Mo5O27Si6 (space group P-1, #2) by hybrid DFT (HSE06) → computed Eg^dir 2.86 eV
Be3Ir (space group Pmmn, #59) by DFT (PBEsol) → E_form -0.48 eV per atom
Fe3MnO12Y4 (space group P21/c, #14) by DFT (r2SCAN) → magnetization M 0.20 μB per atom
AlCrN5Sc3 (space group R3m, #160) by DFT (r2SCAN) → calculated density 4.63 g/cc, energy above the convex hull of competing phases 78 meV atom⁻¹, E_coh 6.05 eV per atom
BiO5Y2 (space group P21/c, #14) by r²SCAN+rVV10 → computed Eg^dir 1.25 eV
CaCl2F8 (space group I422, #97) by hybrid DFT (HSE06) → computed VBM–CBM gap 5.30 eV
AlBaSn3 (space group P3, #143) by DFT (r2SCAN) → magnetization M 0.00 μB per atom
AuSb3Ti2Zn (space group C2, #5) by r²SCAN+rVV10 (remark: the magnetic order is undecided) → maximum local magnetic moment 0.45 Bohr magnetons, saturation magnetisation μ_0M_s 0.02 T, modulus of the electron spin polarization P(EF) 13 %, FM stabilisation energy against the most favourable competing order 1 meV per magnetic atom
KO6SrTaTc (space group Cmmm, #65) by DFT (r2SCAN) → maximum local magnetic moment 1.48 Bohr magnetons, saturation magnetisation μ_0M_s 0.00 T, FM stabilisation energy against the most favourable competing order -326 meV per magnetic atom
Al3Co3Mn (space group R-3m, #166) by DFT (r2SCAN) → modulus of elasticity in shear 77 GPa, E 197 GPa
TiGe3N5 (space group P21/m) by DFT (r2SCAN) → magnetization M 0.00 μB per atom
CoGaMn2 (space group P4/mmm, #123), (101)-oriented surface by DFT (r2SCAN) → surface energy γ 2.00 J/m^2
B2CoNi2 (space group C2/m, #12) by DFT (r2SCAN) → modulus of elasticity in shear 115.5 GPa, E 302 GPa
LaPtSb (space group P63/mmc, #194) by DFT (r2SCAN) → V/N 25.6 Å^3/atom
Li2O3Rh (space group C2/m, #12) by DFT (r2SCAN) → compression modulus 114 GPa [expt.: bulk modulus 100.4 GPa (monoclinic honeycomb, low-pressure phase, 300 K, high-pressure powder XRD)]
Ni2O6RuSn (space group P-1, #2) by r²SCAN+U+rVV10 (remark: the magnetic order is undecided) → maximum local magnetic moment 1.66 Bohr magnetons, saturation magnetisation μ_0M_s 0.00 T, modulus of the electron spin polarization P(EF) 0.00 %, FM stabilisation energy against the most favourable competing order -75 meV per magnetic atom